DFT results

FeGa$_3$ [P4$_2$/mnm] / r²SCAN / lattice constant a 6.185 Å / lattice constant c 6.496 Å; vs observed: a = 6.265, c = 6.557 Å (powder X-ray diffraction with Si internal standard)
CuSb$_2$Sm [P4/nmm] / GGA-PBEsol / lattice constant a 4.340 Å / lattice constant c 9.710 Å / density 8.308 g/cm³ / mean distance to the nearest neighbour 2.880 Å / shortest distance between two atoms 2.630 Å
LiO$_8$ [P$\bar{1}$] / rVV10 (remark: doubtful: a missing or small moment may come from starting with too little spin, or none) / lattice constant a 4.091 Å / lattice constant b 4.984 Å / lattice constant c 4.988 Å
Ca$_2$Ir$_4$Si$_3$Zn [P$\bar{4}$m2], arsenic-on-silicon substitution (4-fold site), sublattice concentration 1/9 / r²SCAN / lattice constant a 4.144 Å / lattice constant c 9.924 Å / mean distance from the doped site to its 4 nearest neighbours 2.539 Å / change in volume per atom 0.547 %
cerium iron phosphide (CeFe2P2) [I4/mmm, no. 139], Li dopant on a Ce site, 1 of 5 replaced / r²SCAN / lattice constant a 3.781 Å / lattice constant c 10.07 Å / mean distance from the doped site to its 16 nearest neighbours 3.084 Å / change in volume per atom -1.918 %
FeCo3 [I4/mmm] / GGA-PBEsol / lattice constant a 3.489 Å / lattice constant c 13.98 Å
As$_2$S$_3$ [Pnma] / r²SCAN+D3(BJ) / lattice constant a 11.18 Å / lattice constant b 3.533 Å / lattice constant c 11.08 Å
CCr$_3$Ge [Cmcm] / r²SCAN / lattice constant a 2.885 Å / lattice constant b 10.46 Å / lattice constant c 7.615 Å
Pb8S5Se3 [P2/m] / r²SCAN / lattice constant a 7.420 Å / lattice constant b 8.551 Å / lattice constant c 7.420 Å
BiNbO$_4$ [I4$_1$/a] / HSE / lattice constant a 5.312 Å / lattice constant c 11.35 Å / density 7.588 g/cm³ / mean distance to the nearest neighbour 1.955 Å / mean distance from Bi to its 8 nearest neighbours 2.448 Å; vs observed: BiNbO4 (phase not stated): density 7.297 g/cm³ (from XRD lattice parameters)
BeSb$_2$ [C2/c], arsenic-on-antimony substitution (site 2 of 5), sublattice concentration 1/32 / r²SCAN / lattice constant a 11.89 Å / lattice constant b 11.89 Å / lattice constant c 9.290 Å / mean distance from the doped site to its 2 nearest neighbours 2.298 Å / change in volume per atom -0.948 %
ScBiO4 [Cmmm] / HSE / lattice constant a 6.709 Å / lattice constant b 6.979 Å / lattice constant c 3.264 Å / density 6.910 g/cm³ / mean distance to the nearest neighbour 2.076 Å / mean distance from Bi to its 6 nearest neighbours 2.093 Å
As$_2$Ga$_8$P$_3$Sb$_3$ [P3m1], silicon-on-gallium substitution (next to 1 P and 3 Sb), sublattice concentration 1/24 / r²SCAN / lattice constant a 4.071 Å / lattice constant c 26.75 Å / mean distance from the doped site to its 4 nearest neighbours 2.475 Å / change in volume per atom 0.038 %
CrFe$_3$Ta$_2$ [R$\bar{3}$m], vanadium-on-chromium substitution, sublattice concentration 1/4 / GGA-PBEsol / lattice constant a 4.819 Å / lattice constant c 11.33 Å / mean distance from the doped site to its 6 nearest neighbours 2.357 Å / change in volume per atom 0.672 %
BaBiO$_6$Rh [P312] / GGA-PBEsol / lattice constant a 5.424 Å / lattice constant c 5.669 Å / density 6.269 g/cm³ / mean distance to the nearest neighbour 2.045 Å / shortest distance between two atoms 1.942 Å
As$_4$BeCdSn$_2$ [C2] / r²SCAN / lattice constant a 8.266 Å / lattice constant b 11.78 Å / lattice constant c 5.845 Å / density 5.432 g/cm³ / mean distance to the nearest neighbour 2.421 Å / mean distance from Sn to its 4 nearest neighbours 2.630 Å
Ba$_3$O$_7$Sr$_4$ [Immm] / HSE / lattice constant a 3.758 Å / lattice constant b 5.328 Å / lattice constant c 26.42 Å
ScZnIn [P-62m] / r²SCAN / lattice constant a 7.607 Å / lattice constant c 3.537 Å / density 6.328 g/cm³ / mean distance to the nearest neighbour 2.805 Å / shortest distance between two atoms 2.754 Å
AlCo$_2$Ta [Fm$\bar{3}$m], gold-on-cobalt substitution, sublattice concentration 1/16 / r²SCAN / lattice constant a 5.971 Å / mean distance from the doped site to its 8 nearest neighbours 2.682 Å / change in volume per atom 2.554 %
CoFe$_4$ [Fmmm] / r²SCAN / lattice constant a 2.852 Å / lattice constant b 4.031 Å / lattice constant c 20.07 Å / density 8.125 g/cm³ / mean distance to the nearest neighbour 2.450 Å / shortest distance between two atoms 2.438 Å
BiSbSc$_2$ [P6$_3$/mmc], yttrium-on-scandium substitution, sublattice concentration 1/16 / r²SCAN / lattice constant a 4.224 Å / lattice constant c 13.88 Å / mean distance from the doped site to its 6 nearest neighbours 3.069 Å / change in volume per atom 1.095 %
Se$_8$Sn$_2$TaV [P2/m] / r²SCAN+D3(BJ) / lattice constant a 6.642 Å / lattice constant b 3.630 Å / lattice constant c 12.06 Å
AlGa$_2$InSb$_4$ [P$\bar{4}$2m], nickel-on-gallium substitution, sublattice concentration 1/8 / r²SCAN / lattice constant a 6.247 Å / lattice constant c 6.163 Å / mean distance from the doped site to its 4 nearest neighbours 2.492 Å / change in volume per atom -1.490 %
Cd$_5$HgSSe$_5$ [R3], antimony-on-selenium substitution (site 2 of 3), sublattice concentration 1/20 / r²SCAN / lattice constant a 7.516 Å / lattice constant c 21.05 Å / mean distance from the doped site to its 4 nearest neighbours 2.800 Å / change in volume per atom 0.907 %
PPdSc [Pnma] / r²SCAN / lattice constant a 6.583 Å / lattice constant b 3.827 Å / lattice constant c 7.512 Å / density 6.400 g/cm³ / mean distance to the nearest neighbour 2.519 Å / shortest distance between two atoms 2.438 Å
N$_2$NiY$_2$ [I4/mmm], cobalt-on-nickel substitution, sublattice concentration 1/5 / r²SCAN / lattice constant a 3.453 Å / lattice constant c 12.00 Å / mean distance from the doped site to its 2 nearest neighbours 1.815 Å / change in volume per atom 0.296 %
L12-ordered CoPt$_3$, beryllium-on-cobalt substitution, sublattice concentration 1/8 / r²SCAN / lattice constant a 3.863 Å / mean distance from the doped site to its 12 nearest neighbours 2.715 Å / change in volume per atom -0.550 %
Cd$_4$Se$_4$TeZn [C2] / r²SCAN / lattice constant a 6.120 Å / lattice constant b 30.70 Å / lattice constant c 4.327 Å / density 5.537 g/cm³ / mean distance to the nearest neighbour 2.627 Å / mean distance from Se to its 4 nearest neighbours 2.621 Å
Hf$_2$N$_6$TiZr$_3$ [C2/m], vanadium-on-hafnium substitution, sublattice concentration 1/6 / r²SCAN / lattice constant a 5.507 Å / lattice constant b 9.547 Å / lattice constant c 5.523 Å / mean distance from the doped site to its 6 nearest neighbours 2.217 Å / change in volume per atom -0.939 %
MgRh$_4$Sc [F$\bar{4}$3m], lithium-on-magnesium substitution, sublattice concentration 1/4 / r²SCAN / lattice constant a 7.262 Å / mean distance from the doped site to its 16 nearest neighbours 3.034 Å / change in volume per atom -0.420 %
Bi$_2$Cl$_7$Tl [P$\bar{1}$], indium-on-thallium substitution, sublattice concentration 1/4 / HSE / lattice constant a 7.362 Å / lattice constant b 8.839 Å / lattice constant c 11.00 Å / mean distance from the doped site to its 7 nearest neighbours 3.395 Å / change in volume per atom 0.004 %
AlAs$_5$Ga$_5$Sb [Pm] / r²SCAN / lattice constant a 7.039 Å / lattice constant b 4.065 Å / lattice constant c 9.954 Å